At the HSE06@PBE level, a 2D sheet of molybdenum diselenide (isotropic in-plane strain of +0.5%) shows a theoretical smallest direct gap of 2.022 eV.
According to HSE, GaInBi$_2$O$_6$ in #187 has a theoretical smallest direct gap of 3.021 eV.
According to PBE0, C$_5$Si in #156 (biaxial ε$_∥$ = -1.5%, (0001) plane) has a theoretical smallest direct gap of 4.893 eV.
At the HSE06@PBE level, sodium metasilicate in #36 (biaxial ε$_∥$ = +1%, (010) plane) shows a theoretical smallest direct gap of 5.931 eV.
At the r²SCAN level, ordered BeSe$_{0.25}$S$_{0.75}$ in #215 shows a theoretical smallest direct gap of 3.116 eV.
According to PBE+D4, aluminum antimonide in #205 (remark: doubtful: the gap is so narrow that the bands may be crossed or inverted) has a theoretical smallest direct gap of 0.016 eV. When AlSb (zincblende, F-43m) is measured, the smallest direct gap is 2.22 eV (298 K, electroreflectance).
According to mBJ, TiGeSiO$_6$ in #3 (-2.4% strain applied along the [001] axis) has a theoretical smallest direct gap of 5.169 eV.
At the PW91 level, willemite-II silicon nitride (at 16 GPa) shows a theoretical smallest direct gap of 4.395 eV. Experimentally, Si3N4 (cubic spinel, Fd-3m) at ambient pressure has a band gap of 4.8 eV (powder, soft X-ray absorption and emission spectroscopy).
At the GGA-PBEsol level, ScAlN2 in P-6m2 shows a theoretical smallest direct gap of 1.787 eV.
According to HSE, ordered Hf$_{0.5}$Zr$_{0.5}$O$_2$ in #115 (biaxial ε$_∥$ = +1.5%, (100) plane) has a theoretical smallest direct gap of 5.978 eV.
At the HSE06@PBE level, NaPSeTe in #156 shows a theoretical smallest direct gap of 0.335 eV.
At the HSE06@PBE level, ZnSn$_2$CdO$_4$ in #44 shows a theoretical smallest direct gap of 1.500 eV.
At the DFT-LDA level, PTO in #221 (at the lattice parameters of PbZrO$_3$) shows a theoretical smallest direct gap of 1.690 eV.
According to GW (G0W0 from LDA), lithium fluoride in #225 (+0.8% strain applied along the [001] axis) has a theoretical smallest direct gap of 14.02 eV. When unstrained LiF (Fm-3m) is measured, the band gap is 13.6 eV (direct).
At the HSE06@PBE level, beta-gallium(II) sulfide in #194 shows a theoretical smallest direct gap of 2.448 eV. As measured, GaS (P63/mmc) has a smallest direct gap of 3.1 eV (hexagonal layered).
At the HSEsol level, 3R-indium monoselenide shows a theoretical smallest direct gap of 0.895 eV. In experiments on it, the smallest direct gap is 1.35 eV (rhombohedral).
According to GW (G0W0 from PBE), ordered W$_{0.25}$Mo$_{0.75}$Te$_2$ in #25 (under biaxial strain of +1.6% in the (010) plane, other dimensions fixed) has a theoretical smallest direct gap of 1.131 eV.
According to GFN1-xTB (tight binding), MoWS$_3$Se in #156 (biaxial ε$_∥$ = +3%, (0001) plane) has a theoretical smallest direct gap of 1.261 eV.
At the PBE0@PBE level, magnesium metasilicate in #161 (under biaxial strain of +2.4% in the (0001) plane, other dimensions fixed) shows a theoretical smallest direct gap of 6.980 eV. As measured, unstrained MgSiO3 (enstatite, Pbca) has a band gap of 8.8 eV (300 K, normal-incidence specular reflectance).
At the HSE level, HfGeTi$_2$O$_8$ in #25 (under biaxial strain of -3% in the (001) plane, other dimensions fixed) shows a theoretical smallest direct gap of 4.401 eV.
According to MS2, K2Bi4S7 in C2/c has a theoretical smallest direct gap of 1.736 eV.
According to PW91, a 2D sheet of germanium selenide (isotropic in-plane strain of +1.6%) has a theoretical smallest direct gap of 1.243 eV.
According to DFT-LDA, CsLiTa2O6 in Fm-3m (at 2.5 GPa) has a theoretical smallest direct gap of 2.034 eV.
According to DFT-LDA, disilicon dinitride oxide in #36 (biaxial ε$_∥$ = -1.6%, (001) plane) has a theoretical smallest direct gap of 5.911 eV.
At the HSE06@PBE level, ordered WSe$_{1.75}$Te$_{0.25}$ in #6 (biaxial ε$_∥$ = -1.6%, (001) plane) shows a theoretical smallest direct gap of 1.472 eV.
According to DFT-LDA, berlinite-type gallium phosphate (biaxial ε$_∥$ = +2.4%, (0001) plane) has a theoretical smallest direct gap of 4.727 eV. Experiment gives unstrained GaPO4 (P3121) a band gap of 7.1 eV.
At the GW (G0W0 from PBE) level, ordered W$_{0.5}$Mo$_{0.5}$O$_3$ in #38 (+3% strain applied along the [010] axis) shows a theoretical smallest direct gap of 2.914 eV.
According to PBE0, t-zirconium dioxide (+3% strain applied along the [110] axis) has a theoretical smallest direct gap of 6.303 eV. Measurements on ZrO2 (tetragonal, P42/nmc) find a smallest direct gap of 5.87 eV (film, nanostructure, 5 nm layers in Al2O3 nanolaminate, Al2O3 absorption subtracted, optical transmission and reflection).
According to HSE03, bismuth telluride in #166 has a theoretical smallest direct gap of 0.454 eV. Experimentally, Bi2Te3 (R-3m) has a smallest direct gap of 0.18 eV.
According to HSE06@PBE, ordered Sn$_{0.25}$Si$_{0.75}$O$_2$ in #12 (-2% strain applied along the [010] axis) has a theoretical smallest direct gap of 5.273 eV.
According to HSE06@PBE, Rb2KNbO8 in I-42m has a theoretical smallest direct gap of 5.334 eV.
According to DFT-LDA, SnHfS$_4$ in #156 has a theoretical smallest direct gap of 1.561 eV.